| Compound | Space group | expt. | Theory | Result |
|---|---|---|---|---|
| monoclinic BeF2 | C2/m | BeF2 (amorphous, glass): density = 1.982 g/cm³; BeF2 (phase not stated): cohesive energy = 5.187 eV per atom | r2SCAN+rVV10 | density 1.57 g/cm³; energy above competing phases 32 meV/atom; cohesive energy 5.38 eV/atom |
| tetragonal GaPO4 | I-4 | GaPO4 (P3121): volume = 12.74 Å³/atom (293 K, diffraction) | HSE | volume 15 Å³ per atom |